Calculated properties

r2SCAN meta-GGA run on beta-manganese thiogallate finished: volume per atom = 21.8 Å³/atom [lab value: MnGa2S4 (C2/c): volume = 20.77 Å³/atom (diffraction)]
r2SCAN+U run on tetragonal TiRu2O6 (titanium ruthenium oxide) (space group No. 136) finished: bulk modulus B0 = 257 GPa
r2SCAN+U run on hexagonal Ni2BaSiO6 (space group No. 188) finished: volume per atom = 12.5 Å³/atom
r2SCAN meta-GGA run on rhombohedral ZrTa2C2 (zirconium tantalum carbide) (space group No. 166) finished: ρ = 11.73 g/cm³, decomposition energy (negative if stable) = 18 meV/atom, cohesive energy per atom = 8.17 eV per atom, electronic density of states at the Fermi level N(EF) = 0.22 per eV per atom
r2SCAN meta-GGA run on MnFe3B5 (space group Cmcm) finished: maximum on-site magnetic moment = 2.40 μ_B, magnetization = 0.00 T, abs(P(EF)) = 0.00 %, energy of the lowest non-ferromagnetic order relative to the ferromagnetic state = -5 meV per magnetic atom
r2SCAN meta-GGA run on CaCdSe2 (space group R-3m) finished: magnetic moment = 0.00 μB per atom
r2SCAN+rVV10 run on Be4P2S (space group P42/nmc), (116) surface finished: ionisation energy = 5.45 eV
r2SCAN+U+rVV10 run on AgFeO(SeO3) (space group P1) finished: E_form = -0.99 eV per atom
r2SCAN meta-GGA run on tetragonal CdBeO2 (cadmium beryllium oxide) (space group No. 122) finished: volume per atom = 10.3 Å³/atom
PBEsol+DMFT at 600 K, paramagnetic run on triclinic V2Ti6MgLi3N12 (space group No. 2), double counting: following, bands: pbesol, kelvin: 600 finished: paramagnetic DMFT band gap = 0.0 eV
r2SCAN meta-GGA run on trigonal intermetallic VMn2 (space group No. 164) finished: magnetic moment = 0.00 μB per atom
r2SCAN+U run on NiSc3O6 (space group P21/c) finished: E_form = -3.11 eV per atom
r2SCAN meta-GGA run on tetragonal Ba4Sb2S (space group No. 122) finished: electronic dielectric permittivity εel (r2SCAN meta-GGA) = 7.91
r2SCAN meta-GGA run on Pd3Ge2O5 (space group Pmn21) finished: volume per atom = 11.1 Å³/atom
HSE06 hybrid DFT run on Li2CoP4O12 (space group Pbcn) (remark: the magnetic order is undecided) finished: magnetic moment = 0.00 μB per atom
r2SCAN meta-GGA run on trigonal YIn3N4 (yttrium indium nitride) (space group No. 156) finished: ρ = 6.60 g/cm³, decomposition energy (negative if stable) = 27 meV/atom, cohesive energy per atom = 4.35 eV per atom, electronic density of states at the Fermi level N(EF) = 0.10 per eV per atom
r2SCAN+rVV10 run on Cu2MnHfS4 (space group Pc) finished: ρ = 5.48 g/cm³, decomposition energy (negative if stable) = 38 meV/atom, cohesive energy per atom = 4.84 eV per atom
r2SCAN meta-GGA run on Mo4Ni3Si5 (space group Amm2), (013) surface, no spin finished: surface formation energy = 1.81 J/m^2
r2SCAN meta-GGA run on tetragonal intermetallic ScFe4Ga8 (space group No. 139) finished: bulk modulus B0 = 107 GPa
r2SCAN meta-GGA run on orthorhombic WReFeB6 (tungsten rhenium iron boride) (space group No. 62) finished: E(lowest collinear) − E(spin spiral) = 0.0 meV per magnetic atom, magnitude of the spin-spiral wave vector q = 0 ° per nm, deviation from collinearity of the nearest mutually rotated spins in the spin spiral = 0.00 deg
r2SCAN+rVV10 run on ZnReCl6 (space group P-31c) finished: maximum on-site magnetic moment = 1.79 μ_B, magnetization = 0.00 T, energy of the lowest non-ferromagnetic order relative to the ferromagnetic state = -21 meV per magnetic atom
G₀W₀@r2SCAN run on cubic sodium nitrate (space group No. 212) finished: smallest direct quasiparticle gap from G0W0 on top of r2SCAN = 9.60 eV, Eg,dir − Eg (G0W0 on r2SCAN) = 0.00 eV
r2SCAN meta-GGA run on Cs3PdPb4 (space group Pmmn) finished: E_form = -0.33 eV per atom
r2SCAN+rVV10 run on orthorhombic YCu3Sb3 (yttrium copper antimonide) (space group No. 31) finished: volume per atom = 20.0 Å³/atom
r2SCAN+rVV10 run on CuZnSiPSe2 (space group I-42d), (110) surface finished: surface formation energy = 0.77 J/m^2
GW (G₀W₀@r2SCAN) run on K3Si3N5 (space group P-1) finished: computed energy gap = 4.43 eV
HSE06 hybrid DFT run on defect chalcopyrite zinc thiogallate finished: computed energy gap = 3.55 eV
r2SCAN+rVV10 run on WRh3As5 (space group P-6m2) finished: ρ = 8.87 g/cm³, decomposition energy (negative if stable) = 380 meV/atom, cohesive energy per atom = 4.70 eV per atom, electronic density of states at the Fermi level N(EF) = 0.40 per eV per atom
r2SCAN+U run on monoclinic Nb2VO5 (niobium vanadium oxide) (space group No. 15) finished: magnetic moment = 0.00 μB per atom
r2SCAN meta-GGA run on monoclinic intermetallic Sc5Pt2Bi (space group No. 15) finished: magnetic moment = 0.00 μB per atom
r2SCAN meta-GGA run on orthorhombic ZrTiCr2As2 (zirconium titanium chromium arsenide) (space group No. 26), (102) slab finished: surface formation energy = 1.34 J/m^2
r2SCAN meta-GGA run on monoclinic Ga7B3 (gallium boride) (space group No. 12) finished: E_form = 0.09 eV per atom